{"formula": "CoAg3Cu2", "sg": "P3m1", "case": "(11-20) surface, 4.1 Å film", "xc": "PBEsol", "remark": "doubtful", "density of electronic states g(E) within roughly 0.2 eV on either side of the Fermi level [states/eV per atom]": 0.565}
{"formula": "silver tetrathiophosphate", "sg": "Pmn21", "case": "bismuth at the phosphorus position, 1 in every 4 substituted", "xc": "M05", "calculated HOMO-LUMO gap [eV]": 1.943}
{"formula": "Nb4GaTe6Se2", "sg": "Imm2", "case": "neutral tellurium antisite on the selenium site, 26-atom simulation cell", "xc": "PBEsol", "remark": "doubtful: the average over energy may be far from the value at the Fermi level itself, and can even change the other way", "density of electronic states g(E) within roughly 0.4 eV on either side of the Fermi level [states/eV per atom]": 0.541}
{"formula": "MgZrPd2", "case": "(110) slab, approximately 9 Å thick, with Zn on the outermost Mg sites", "xc": "LDA", "workfunction [eV]": 4.14}
{"formula": "calcium pyroantimonate", "sg": "Imma", "xc": "SevenNet-0 (machine-learned potential)", "mean atomic volume [Å^3/atom]": 13.2, "lab value": "Ca2Sb2O7 (Fd-3m): volume 12.27 Å³/atom (diffraction)"}
{"formula": "CaAs2", "sg": "P21/m", "case": "(010) surface, 3.8 Å film", "xc": "WC", "remark": "doubtful: it includes the strain energy of another functional's geometry", "surface energy per unit area [J/m²]": 0.66}
{"formula": "silicon dioxide", "sg": "P6322", "case": "tellurium at the silicon position, 1 in every 12 substituted", "xc": "r²SCAN", "substitution energy E_sub [eV]": 7.74}
{"formula": "TaRhNi2", "sg": "Amm2", "case": "neutral vacant nickel site (site 1 of 3), 32-atom simulation cell", "xc": "PBEsol", "density of electronic states g(E) within roughly 0.4 eV on either side of the Fermi level [states/eV per atom]": 0.510}